Calculated properties

crystal, space group, case, observed, functional, atomic volume [Å³ per atom]
PtAgCuAl, Pmmm, +0.5% uniaxial deformation along [010], -, r²SCAN, 14
ZrTiN2, R-3m, -, -, DFT-LDA, 10
CuAu-ordered CuInTe2, -, -, CuInTe2 (I-42d): volume 29.33 Å³/atom (diffraction), GGA-PBE, 31
SiO2, C2, -, SiO2 (P3221): volume 12.56 Å³/atom (diffraction), non-SCC DFTB (tight binding), 16